Calculated properties

| formula | symmetry | functional | remark | calculated widest gap near the Fermi level [eV] | calculated gap between filled and empty levels [eV] | largest spin moment on one atom [μB] | expt. |
|---|---|---|---|---|---|---|---|
| Sr2FeTaO6 | Fm-3m | HSE | not the ground state | 2.867 | 2.867 | 4.196 | Sr2FeTaO6 (alloy, Pnma): band gap = 2.08 eV (nanostructure, diffuse reflectance) |